rocksalt CdTe in Fm-3m
functional: rev-vdW-DF2
volume: 28.9 A^3/atom
lab value: CdTe (F-43m): volume = 34.01 Å³/atom (diffraction)

Si$_{2}$CGe in P3m1, +0.8% strain applied along the [11-20] axis
functional: GFN1-xTB (tight binding)
volume: 16.6 A^3/atom

SiGa in F-43m
functional: PET-OMat-S (machine-learned potential)
volume: 22.9 A^3/atom

Sc4ZnPb in P-6m2
functional: DFT (PBEsol)
volume: 21.5 A^3/atom

AuAg in Pmmn
functional: DFT (PBE)
volume: 17.8 A^3/atom

cubic PbMoO$_{3}$, pressurized to 4 GPa
functional: PET-OMAD-S (machine-learned potential)
volume: 12.3 A^3/atom

Mg$_{2}$PtHg in P6$_{3}$/mmc
functional: DFT (PBEsol)
volume: 19.4 A^3/atom

CsCl-type TiNi
functional: WC
volume: 13.0 A^3/atom
lab value: TiNi (P21/m): volume = 13.64 Å³/atom (diffraction)

β-brass (CuZn), (110) in-plane biaxial strain of -2.4%
functional: DFT (PBE)
volume: 12.7 A^3/atom
lab value: unstrained CuZn (Pm-3m): volume = 12.77 Å³/atom (diffraction)

Lu$_{8}$Te in P-62m, -2% strain applied along the [11-20] axis
functional: PET-OMat-S (machine-learned potential)
volume: 28.6 A^3/atom
lab value: unstrained Lu8Te (P-62m): volume = 28.74 Å³/atom (diffraction)

Co$_{3}$Pt$_{2}$Pd in P4/mmm, -1.6% strain applied along the [110] axis
functional: EAM (force field)
volume: 12.9 A^3/atom

TiVO$_{4}$ in Pmn2$_{1}$
functional: CHGNet 0.3.0 (machine-learned potential)
volume: 11.6 A^3/atom

In$_{2}$GaTe$_{3}$ in Immm
functional: PET-MAD-S 1.6 (machine-learned potential)
volume: 28.7 A^3/atom

ordered KCl$_{0.75}$Br$_{0.25}$ in R-3m, (0001) in-plane biaxial strain of +3%
functional: DFT (r2SCAN)
volume: 33.2 A^3/atom

K$_{2}$ZrWO$_{6}$ in P4/mmm
functional: DFT (PBEsol)
volume: 13.2 A^3/atom

InN
functional: PBE+D3(BJ)
volume: 16.0 A^3/atom
lab value: volume = 15.39 Å³/atom (diffraction)